Computed values

Formula, Space group, System, Functional, Remark, Result, experiment
TiSnSi8C10, "Pm, No. 6", -, HSE06, doubtful: it includes the strain energy of another functional's geometry, excess enthalpy over a mechanical mixture of R3m SnSi4C5 and R3m TiSi4C5 -14.61 meV/atom, -
ordered ZnS0.8Se0.2, "R3m, No. 160", "In dopant on a Zn site (InZn) (site 4 of 5), 1 out of 20", optB88-vdW, "doubtful: the moment doesn't fit the electron count, so bands are partly filled on this k-mesh", total spin magnetic moment of the cell 0.744 Bohr magnetons; largest on-site spin moment 0.215 Bohr magnetons, -
GaAlNAs, "P3m1, No. 156", "(11-20) slab, slab thickness = 7.1 Å", RPBE, -, electron affinity (EA) 4.27 eV, -
ScGeBiTe4, "R3m, No. 160", "sheet, 1-layer-thick film", r²SCAN+rVV10, -, E_form -0.54 eV/atom, -
YNbO4, "P21, No. 4", "neutral Li at an interstitial site (Li(i)), 24-atom cell, chemical potentials of the pure elements", TPSS, doubtful: it includes the strain energy of another functional's geometry, ΔEf -0.21 eV, -
Al4SiO8, C2/m, "(001) surface, 14.8 Å film", LDA, doubtful: it includes the strain energy of another functional's geometry, surface energy σ 2.42 J m⁻², -
In3PSb2, "P3m1, No. 156", "Te dopant on a Sb site (TeSb) (site 1 of 2), 1 out of 8", SevenNet-0 (machine-learned potential), -, ΔE_sub -0.47 eV, -
RhCoPt2, "C2/m, No. 12", -, PBEsol, -, unit-cell edge length a 8.898 Å; lattice constant b 2.695 Å; c lattice constant 4.661 Å; D_calc 16.68 g/cm³; mean nearest-neighbor separation 2.658 Å; lattice angle β of the conventional cell 100.3 deg, -
wurtzite InSb, -, "(10-10) slab, slab thickness = 16.2 Å", LAK, doubtful: it includes the strain energy of another functional's geometry, surface energy σ 0.38 J m⁻², -
CrOCl, "Pmmn, No. 59", "neutral O vacancy (VO), supercell size: 24 atoms", r2SCAN, -, calculated widest band gap in the vicinity of the Fermi level 0.910 eV; calculated ε(lowest unoccupied) − ε(highest occupied) 0.910 eV, undoped CrOCl (Pmmn): band gap = 3.2 eV
ZnSiN2, "P3m1, No. 156", "(11-20) slab, slab thickness = 4.6 Å", PBE, -, surface energy σ 1.24 J m⁻², -
HfZrS2Te2, "P3m1, No. 156", "neutral Hf vacancy (VHf), 24-atom cell, chemical potentials of the pure elements", optB88-vdW, doubtful: it includes the strain energy of another functional's geometry, ΔEf 4.70 eV, -
B1 YN, -, "(001) slab, slab thickness = 4.9 Å", PBE, -, calculated minimum direct energy gap 0.645 eV, "bulk YN (Fm-3m): smallest direct gap = 1.45 eV (powder, optical absorption edge)"
KRb5F6, "C2/m, No. 12", -, PBEsol, doubtful, hole effective mass (harmonic mean over directions) 2.777 mₑ, -
NiAs-type CrTe, -, "(11-20) slab, slab thickness = 4.0 Å", r2SCAN, -, largest on-site spin moment 3.928 Bohr magnetons, -
MgIn2, "C2/m, No. 12", "(010) slab, slab thickness = 4.3 Å", PBEsol, doubtful, WF 3.76 eV, -